## CdF2 (space group P42/mnm)
PBE0@PBE results
theoretical E_gap: 5.65 eV
lab value: CdF2 (Fm-3m): band gap 8.0 eV (approximate value)

## O6PbSnTi2 (space group P4/mmm)
PBE+U results
hole conductivity effective mass (directional harmonic mean): 0.401 m₀

## Mg5O6Zn (space group P2/m), [001] axis strained uniaxially by -2.4%
PBE results
low-frequency dielectric constant: 12.0

## AlGa4InN6 (space group P3m1)
HSE06@PBE results
theoretical E_gap: 2.00 eV

## magnesium dititanate (MgTi2O5) (space group Cmc21)
SevenNet-l3i5 (machine-learned potential) results
relative total energy (Cmcm phase taken as zero): 21.96 meV/atom

## titanium(III) phosphate (TiPO4) (space group Cmcm), (010) plane strained biaxially by +1%, remaining dimensions unchanged
PBE+U results
remark: doubtful
electronic density of states near the Fermi level (within about 0.4 eV): 0.116 states/eV per atom

## cadmium selenide (CdSe) (space group F-43m), in the unit cell of CdS
r2SCAN results
Voigt–Reuss–Hill shear modulus: 8.28 GPa
E_VRH: 24.09 GPa
C11: 95.14 GPa
C12: 88.16 GPa
C44: 14.55 GPa
lab value: CdSe (F-43m): Young's modulus 53 GPa (film, on GaSb (211)B substrate, nanoindentation); unstrained CdSe (P63mc): shear modulus 15.29 GPa (polycrystal, 295 K, from pulse-echo speeds of sound)

## CdMgS2 (space group R-3m), [11-20] axis strained uniaxially by -0.8%
HSE06@PBE results
theoretical E_gap: 2.30 eV

## beta′-AgMg, at p = 16 GPa
PET-OMat-S (machine-learned potential) results
volume: 15.6 Å³ per atom
lab value: AgMg (Pm-3m) at ambient pressure: volume 18.16 Å³/atom (diffraction)

## L21 InNi2Sc
PBEsol results
electronic density of states near the Fermi level (within about 0.2 eV): 0.638 states/eV per atom
mean Fermi speed: 4.831 10⁵ m/s

## P2PbSi (space group R3m), at p = 1 GPa
HSE06 results
remark: doubtful: the step to a band edge, which was taken from another method's bands, may not hold here
theoretical E_gap: 0.58 eV

## manganese telluride (MnTe) (space group P63/mmc)
PBE results
remark: doubtful
electronic density of states near the Fermi level (within about 0.2 eV): 0.343 states/eV per atom

## Mg3O4Zn (space group R-3m), uniaxial [11-20] strain of +1%, laterally clamped
MACE-MPA-0 (machine-learned potential) results
strain energy per atom: 0.892 meV/atom
σ_uniaxial (tensile > 0): 2.893 GPa

## GaBP2 (space group R3m)
PBE results
aggregate shear-wave velocity V_S: 4.609 km/s
elastic Debye temperature θ_D: 599.9 K

## lithium arsenide (Li3As) (space group P63/mmc)
GW (G0W0 from PBE) results
theoretical E_gap: 1.21 eV

## HfN2Ti (space group P-6m2)
SevenNet-0 (machine-learned potential) results
C44: 113.2 GPa
ν (Hill average): 0.311
longitudinal sound velocity v_l (polycrystalline): 6.673 km/s
aggregate shear-wave velocity V_S: 3.491 km/s
elastic Debye temperature θ_D: 527.4 K